Computed values

1. hexagonal copper metagermanate (P-62m): r2SCAN+U+rVV10 V/N 14 Å³ per atom [observed: CuGeO3 (Pmma): volume 11.95 Å³/atom (diffraction)]
2. rhombohedral Au2Zr3N2 (R-3m): r2SCAN V/N 16 Å³ per atom
3. rhombohedral TiInLaBaO6 (R3): r2SCAN V/N 13 Å³ per atom
4. monoclinic Mo2TlO5 (C2/m): r2SCAN V/N 13 Å³ per atom
5. tetragonal MgCuLiGeS4 (I-4): HSE06+D3 V/N 19 Å³ per atom
6. ScMoN2 (Pnma): revTPSS V/N 11 Å³ per atom
7. cubic Al2PdLi (Fm-3m): r2SCAN V/N 14 Å³ per atom [observed: volume 13.81 Å³/atom (diffraction)]
8. ThAs2 (Pnma): r2SCAN V/N 24 Å³ per atom [observed: ThAs2 (P4/nmm): volume 23.86 Å³/atom (diffraction)]